First-principles data

Task: estimate the PBEsol result for BiAsPI [P3m1] (under an applied pressure of 0.5 GPa).
Answer: theoretical energy band gap 0.00 eV

Q: What does PBE give for a nanosheet of CuSnO2?
A: The vacuum work function is 5.15 eV.

Q: What does LDA give for SiGe5P8 [Pm]?
A: The volume per atom is 21.6 Å³ per atom.

Q: What does LDA give for iron monoxide [I-4m2] (under an applied pressure of 6 GPa)?
A: The electronic DOS in a window of about ±0.4 eV centered on the Fermi energy is 0.883 states/eV per atom.

Task: estimate the SevenNet-0 (machine-learned potential) result for Ge2SSeTe2 [C2/m] (remark: doubtful: it relaxed to a cell whose proportions differ from the given one's by over 8%).
Answer: compression modulus 30 GPa

Q: What does PET-OMat-S (machine-learned potential) give for HfVN2 [P-6m2]?
A: The isotropic shear modulus μ (Hill approximation) is 85.42 GPa, the Young's modulus E in the Hill approximation is 225.5 GPa, the Poisson's ratio (Voigt–Reuss–Hill average) is 0.320, the polycrystalline longitudinal elastic wave velocity v_l is 6.063 km s⁻¹, the speed of sound (shear waves, polycrystal) is 3.119 km s⁻¹ and the θ_D from elastic constants is 452.1 K.

Q: What does LDA give for a nanosheet of VNbS4 (uniaxial strain ε_xx = +1%, x ∥ shortest lattice vector)?
A: The magnetization M is 0.00 μB/atom.

Task: estimate the PBEsol result for TaW2CN2 [P-6m2].
Answer: ρλ figure of merit for basal-plane transport 11.89 10⁻¹⁶ Ω m², ρ_0λ along c 12.54 10⁻¹⁶ Ω m², Poisson's ratio (Voigt–Reuss–Hill average) 0.235, polycrystalline longitudinal elastic wave velocity v_l 6.818 km s⁻¹, speed of sound (shear waves, polycrystal) 4.012 km s⁻¹ and θ_D from elastic constants 607.8 K

Q: What does PBEsol give for LaYSc2O6 [P4/mmm] (remark: doubtful: it includes the strain energy of another functional's geometry)?
A: The ΔH_f is -3.50 eV atom⁻¹.

Q: What does r2SCAN+D3(BJ) give for copper aluminium ditelluride [P3m1] (under an applied pressure of 6 GPa) (remark: doubtful: so small a gap may close between the k-points)?
A: The theoretical energy band gap is 0.03 eV.
Experiment gives CuAlTe2 (I-42d) at ambient pressure a band gap of 2.18 eV (single crystal, 80 K, absorption edge from transmission and reflection).

Q: What does PBEsol give for SrCaSn2O6 [Fm-3m]?
A: The conduction-band effective mass is 0.20 mₑ.

Task: estimate the LDA result for a nanosheet of Mo3WS8 (biaxial strain ε_∥ = +1.6%).
Answer: electron affinity (EA) 4.52 eV

Task: estimate the PBEsol result for titanium(IV) oxide [P3221].
Answer: lowest optical-branch frequency at the BZ center (negative for an imaginary mode) 19.97 1/cm, mean electronic dielectric constant ε_∞ 3.664, directionally averaged long-wavelength refractive index 1.914 and birefringence (n_e − n_o) 0.036
In experiments on TiO2 (phase not stated), the refractive index is 2.7 (in the visible). In experiments on TiO2 (rutile, P42/mnm), the electronic permittivity is 7.37 (weighted mean over directions) and the size of the birefringence is 0.287 (mean value).

Task: estimate the PBE result for lithium niobate-type magnesium titanium trioxide.
Answer: directional harmonic mean hole mass ⟨1/m_h*⟩⁻¹ 1.911 mₑ, isotropic shear modulus μ (Hill approximation) 77.03 GPa, Young's modulus E in the Hill approximation 198.4 GPa, elastic stiffness constant C11 298.3 GPa and elastic stiffness constant C12 115.9 GPa

Q: What does PW91 give for Ni6SbTe2 [I4mm]?
A: The electronic DOS in a window of about ±0.2 eV centered on the Fermi energy is 0.699 states/eV per atom.

Q: What does Tersoff (force field) give for Ge7Si3 [R3m]?
A: The isotropic shear modulus μ (Hill approximation) is 56.82 GPa and the Young's modulus E in the Hill approximation is 138.4 GPa.

Task: estimate the PBE+U result for Rb4K2Co2O5 [C2/m].
Answer: unit cell dimension a 6.915 angstrom, cell length b 11.97 angstrom, unit cell dimension c 6.874 angstrom and β angle of the conventional unit cell 91.20 °

Q: What does PBEsol give for SnSi2O6 [C222]?
A: The volume per atom is 16.3 Å³ per atom.

Task: estimate the PBE result for CuAl [Pm-3m].
Answer: electronic DOS in a window of about ±0.2 eV centered on the Fermi energy 0.341 states/eV per atom, ⟨v_F⟩ 8.931 10⁵ m/s, elastic stiffness constant C11 104.8 GPa, elastic stiffness constant C12 119.3 GPa and elastic stiffness constant C44 42.47 GPa

Q: What does GW (G0W0 from PBE) give for h-boron nitride [P63/mmc] (under biaxial strain of +0.75% in the (0001) plane)?
A: The theoretical lowest direct band-gap energy E_dir is 5.033 eV.
Experimentally, BN (hexagonal (layered), P63/mmc) has a smallest direct gap of 6.42 eV (film, 300 K, photocurrent excitation spectroscopy).

Q: What does PBE+D3(BJ) give for Sb3B5N8 [P3m1]?
A: The electronic DOS in a window of about ±0.4 eV centered on the Fermi energy is 0.069 states/eV per atom.

Q: What does PBEsol give for Pb3C2Ge [P63mc]?
A: The D_calc is 8.871 g cm⁻³, the average nearest-neighbor distance is 2.361 angstrom, the unit cell dimension a is 3.894 angstrom, the unit cell dimension c is 20.48 angstrom and the average Pb-site bond length (first coordination sphere) is 2.341 angstrom.

Q: What does PBEsol give for PtNiGa2 [P4/mmm] (under biaxial strain of +2.4% in the (001) plane)?
A: The unit cell dimension a is 3.088 angstrom, the unit cell dimension c is 5.630 angstrom, the D_calc is 12.16 g cm⁻³, the average nearest-neighbor distance is 2.571 angstrom, the shortest Ni–X distance (X in the first shell) is 2.543 angstrom and the longest Ni bond length in the first coordination shell is 2.543 angstrom.

Q: What does PBE+D3(BJ) give for TaMoSe4 [P-6m2]?
A: The unit cell dimension a is 3.363 angstrom, the unit cell dimension c is 12.45 angstrom, the D_calc is 8.072 g cm⁻³, the average nearest-neighbor distance is 2.561 angstrom, the shortest Ta–X distance (X in the first shell) is 2.580 angstrom and the longest Ta bond length in the first coordination shell is 2.580 angstrom.

Q: What does PBE give for CoSb6Te2 [P-62m]?
A: The ΔH_f is 0.17 eV atom⁻¹.

Task: estimate the PBE result for KBiHf2O6 [Amm2] (remark: doubtful: it includes the strain energy of another functional's geometry).
Answer: ΔH_f -2.70 eV atom⁻¹

Q: What does PBEsol give for β-MnO2 [P42/mnm] (remark: not the ground state)?
A: The largest on-site spin moment is 2.664 μ_B.
In experiments on it, the ordered moment is 2.34 μB (rutile, for Mn, neutron scattering).

Q: What does GFN1-xTB (tight binding) give for 24R-SiC [R3m]?
A: The directional harmonic mean hole mass ⟨1/m_h*⟩⁻¹ is 0.882 mₑ.
Experimentally, SiC (α, P63mc) has a hole mass of 1 m_e (weighted average).

Task: estimate the rSCAN result for Li2RhGa [F-43m].
Answer: electronic DOS in a window of about ±0.2 eV centered on the Fermi energy 0.317 states/eV per atom and ⟨v_F⟩ 8.116 10⁵ m/s

Q: What does HSE06@PBE give for MgZnAl4Te8 [F-43m]?
A: The theoretical lowest direct band-gap energy E_dir is 1.399 eV.

Task: estimate the RPBE result for α-lithium aluminium oxide (uniaxially strained by -0.5% along [0001]).
Answer: volume per atom 8.5 Å³ per atom
Experimentally, unstrained LiAlO2 (P41212) has a volume of 10.52 Å³/atom (diffraction).

Q: What does PW91 give for lanthanum yttriate [P3m1]?
A: The conduction-band effective mass is 1.03 mₑ.